First-principles data

According to DFT (PBEsol), the lutetium bismuth tantalum selenide LuBiTa<sub>2</sub>Se<sub>8</sub> [Cm, #8] has a theoretical smallest direct gap of 0.668 eV. At the rev-vdW-DF2 level, SnSSe [P3m1, #156] (biaxially strained by +1.2% in the (0001) plane) shows a theoretical smallest direct gap of 0.566 eV. According to PBEsol+U, the magnesium zinc selenide MgZnSe<sub>2</sub> [P3m1, #156] has a theoretical smallest direct gap of 1.523 eV. At the DFT-LDA level, GaAlIn3Y3N8 [#8] (uniaxially strained by +2.4% along [001], zero transverse strain) shows a theoretical smallest direct gap of 1.102 eV. At the PBE0 level, Y<sub>2</sub>Ba<sub>3</sub>O<sub>5</sub>F<sub>2</sub> [I4/mmm, #139] shows a theoretical smallest direct gap of 6.053 eV. According to HSE06@PBE, the lead magnesium molybdenum oxide Pb<sub>2</sub>MgMoO<sub>6</sub> [I4/m, #87] has a theoretical smallest direct gap of 3.627 eV. According to DFT (r2SCAN), La2HfN2S2 [P-6m2] has a theoretical smallest direct gap of 0.437 eV. At the HSE06@PBE level, GeSi<sub>2</sub>N<sub>4</sub> [P2<sub>1</sub>/m, #11] (+2% biaxial strain in (001), no Poisson relaxation) shows a theoretical smallest direct gap of 4.740 eV. According to LDA (VWN), W4S3Se5 [Pm] (+3.6% shear strain between [010] and [001]) has a theoretical smallest direct gap of 1.126 eV. According to GLLB-SC, BeZnSeTe [P3m1] (+1.5% biaxial strain in the (0001) plane) has a theoretical smallest direct gap of 2.440 eV. According to DFT-LDA, Sb<sub>2</sub>SeTe<sub>2</sub> [C2/m, #12] (biaxially strained by +0.5% in the (001) plane) (remark: doubtful: the gap is so narrow that the bands may be crossed or inverted) has a theoretical smallest direct gap of 0.037 eV. When unstrained Sb2SeTe2 (alloy, R-3m) is measured, the band gap is 0.24 eV (300 K, infrared transmission). At the DFT (PBEsol) level, ScInGaN3 [Imm2] (+2.4% biaxial strain in the (001) plane) shows a theoretical smallest direct gap of 1.412 eV. According to HSE06@PBE, a two-dimensional (2D) nanosheet of germanium monoxide (GeO) has a theoretical smallest direct gap of 3.836 eV. At the hybrid DFT (HSE06) level, Nb<sub>2</sub>TaAsO<sub>10</sub> [Pm, #6] shows a theoretical smallest direct gap of 2.243 eV. According to DFT (PBE), the magnesium zinc oxide Mg<sub>3</sub>Zn<sub>5</sub>O<sub>8</sub> [P3m1, #156] (+1% [1-100] uniaxial strain) has a theoretical smallest direct gap of 1.320 eV. According to GLLB-SC, Pb2TiSnO6 [P4/mmm] (at 5 GPa) has a theoretical smallest direct gap of 3.372 eV.